Q: What does DFT (PBEsol) give for La3Si2 [P4/mbm, tetragonal]?
A: The volume is 26.8 Å³/atom.

Task: estimate the revPBE result for α-Li2IrO3 [C2/m].
Answer: magnetic moment per atom 0.00 μ_B/atom

Task: estimate the revTPSS result for Re2O7 [P2_12_12_1, orthorhombic] (remark: it relaxed far from the starting structure).
Answer: length of lattice vector a 5.556 Å, cell parameter along the b axis 13.077 Å and c-axis lattice parameter 17.575 Å
Experimentally, it has a = 5.448, b = 12.508, c = 15.196 Å (diffraction, on the paper's own axes).

Q: What does RPA give for cubic TiCaO3 (on the r2SCAN structure) (remark: from hcp Ti)?
A: The E_form is -3.31 eV/atom.
Experimentally, TiCaO3 (α) has a formation enthalpy of -3.4379 eV/atom (298 K).

Task: estimate the r2SCAN meta-GGA result for Ta4Ba5O15 [P-3m1, trigonal] (on the r2SCAN+rVV10 structure).
Answer: optical dielectric constant 4.42

Q: What does revPBE give for spinel Cr2CoO4 [Fd-3m, cubic]?
A: The magnetic moment per atom is 0.43 μ_B/atom.
In experiments on Cr2CoO4 (Fd-3m), the saturation moment per atom is 0.0257 μB (spinel, 0 K).

Task: estimate the revPBE+D3 result for zircon-type TmPO4.
Answer: G_iso 69.7 GPa, Young's modulus of a randomly oriented polycrystal 181 GPa, ν (polycrystalline) 0.301, elastic constant C11 291 GPa, elastic constant C12 29.4 GPa and elastic constant C13 98.8 GPa
Measurements on it find a Young's modulus of 162 GPa (polycrystal, 98% dense) and a Poisson's ratio of 0.303 (polycrystal, 98% dense).

Q: What does OFR2 give for CdP4 [P2_1/c, monoclinic]?
A: The volume is 20.3 Å³/atom.
Experimentally, it has a volume of 20.67 Å³/atom (diffraction).

Task: estimate the LC-ωPBE result for Zn2CaP2 [P-3m1, trigonal] (on the r2SCAN structure).
Answer: computed Eg 5.72 eV

Q: What does r²SCANh give for cotunnite-type CaH2 [Pnma]?
A: The volume is 11.8 Å³/atom.
Measurements on CaH2 (Pnma) find a volume of 11.98 Å³/atom (diffraction).

Q: What does r²SCAN+rVV10 give for diamond cubic Si [Fd-3m, cubic]?
A: The top Γ-point phonon frequency ν_max with the long-range dipole-dipole (LO-TO) correction is 521 1/cm.
In experiments on Si (Fd-3m), the zone-centre LO phonon is 15.5 THz (degenerate LO and TO at zone centre).

Task: estimate the LAK result for calomel (HgCl).
Answer: length of lattice vector a 4.591 Å and c-axis lattice parameter 11.162 Å
As measured, it has a = 4.46, c = 10.91 Å (HgCl type).

Q: What does B3LYP give for NiCr2O4 [Fd-3m]?
A: The G_iso is 65.5 GPa, the Young's modulus of a randomly oriented polycrystal is 176 GPa, the ν (polycrystalline) is 0.343, the elastic constant C11 is 247 GPa, the elastic constant C12 is 156 GPa and the elastic constant C13 is 156 GPa.
Experimentally, it has a C11 of 252 GPa (spinel) and a C12 of 140 GPa (spinel).

Task: estimate the revPBE result for Zr2Ga [I4/mcm].
Answer: length of lattice vector a 6.753 Å and c-axis lattice parameter 5.481 Å
In the lab, it shows a = 6.708, c = 5.437 Å (diffraction).

Q: What does revPBE+D3 give for alpha-NbBiO4?
A: The E_form is -2.03 eV/atom.

Q: What does r2SCAN meta-GGA give for Fe2MgO4 [Imma, orthorhombic]?
A: The length of lattice vector a is 5.885 Å, the cell parameter along the b axis is 5.918 Å and the c-axis lattice parameter is 8.323 Å.

Q: What does MS2 give for Bi3TeO9B [P6_3, hexagonal]?
A: The volume is 14.0 Å³/atom.
As measured, Bi3TeO9B (P63) has a volume of 13.97 Å³/atom (293 K, diffraction).

Task: estimate the DFT-LDA result for EuRu4Sb12 [Im-3].
Answer: longitudinal wave velocity vl 4.54 km/s, transverse speed of sound 2.42 km/s and ΘD 281 K
Experimentally, it has a Debye temperature of 262 K (filled skutterudite, single crystal, calorimetric, with separate Einstein mode).

Task: estimate the HSE06 hybrid DFT result for CeVO4 [I41/amd].
Answer: volume 14.8 Å³/atom
In the lab, it shows a volume of 14.83 Å³/atom (diffraction).

Task: estimate the rev-vdW-DF2 result for zinc-blende CdSe.
Answer: G_iso 14.0 GPa, Young's modulus of a randomly oriented polycrystal 38.3 GPa, ν (polycrystalline) 0.367, elastic constant C11 58.4 GPa, elastic constant C12 42.8 GPa and elastic constant C13 42.8 GPa
As measured, CdSe (F-43m) has a Young's modulus of 53 GPa (film, on GaSb (211)B substrate, nanoindentation). As measured, CdSe (P63mc) has a shear modulus of 15.3 GPa and a Poisson's ratio of 0.37.

Task: estimate the HSE06+D3 result for ZrSeS [P3m1].
Answer: volume 22.6 Å³/atom

Task: estimate the HSE06 hybrid DFT result for 1T-TiS2.
Answer: E_form -1.46 eV/atom
Experiment gives it a formation enthalpy of -1.4064 eV/atom (A (low-temperature solid), 298 K).

Q: What does revPBE+D3 give for Ni3Ce7 [P6_3mc, hexagonal] (remark: it relaxed far from the starting structure)?
A: The magnetic moment per atom is 0.00 μ_B/atom.

Q: What does B3LYP give for tetragonal TiPbO3 [P4mm, tetragonal] (on the r2SCAN structure) (remark: it relaxed far from the starting structure)?
A: The computed Eg is 3.44 eV.